We ran DSH on Mg2MnI6 (space group #12) (on the lattice of Mg2CaI6) and found that its net magnetic moment is 0.56 μB/atom.
When unstrained TaCo2Al (Fm-3m) is measured, the saturation moment per atom is 0.375 μB. When TaCo2Al (space group Fm-3m) (-1.5% uniaxial strain along [110]) is calculated with DFT-PBEsol, the net magnetic moment is 0.48 μB/atom.
When TiAg3 (space group #194) is calculated with SCAN+rVV10, the net magnetic moment is 0.40 μB/atom.
We ran rev-vdW-DF2 on Hf3FeCo2Pt6 (space group #12) and found that its net magnetic moment is 0.30 μB/atom.
We ran DFT-PBEsol on FeRh2In (space group P4/mmm) (-1.5% uniaxial strain along [100]) and found that its net magnetic moment is 1.06 μB/atom.
When sodium cobalt oxide (NaCoO2) (space group #129) is calculated with hybrid DFT (HSE06) (remark: not the ground state), the net magnetic moment is 1.00 μB/atom.
We ran HSE12s on 1T-vanadium(IV) telluride (+6.75% shear strain between [1-100] and [11-20]) and found that its net magnetic moment is 0.58 μB/atom.
When NiTaF6 (space group #225) is calculated with r2SCAN+rVV10, the net magnetic moment is 0.12 μB/atom.
We ran DFT-PBEsol on MnNiIrPt (space group #47) (on the lattice of VNiIrPt) and found that its net magnetic moment is 0.90 μB/atom.
We ran DFT (r2SCAN) on Ti3Fe6InGa2 (space group #71) (remark: doubtful) and found that its net magnetic moment is 0.91 μB/atom.
We ran TM on Ti3Mg2 (space group #166) and found that its net magnetic moment is 0.38 μB/atom.
Measurements on unstrained MnCo2Ge (Fm-3m) find a saturation moment per atom of 1.28 μB. We ran DFT-PBEsol on L21 MnCo2Ge (+0.8% uniaxial strain along [111]) and found that its net magnetic moment is 1.25 μB/atom.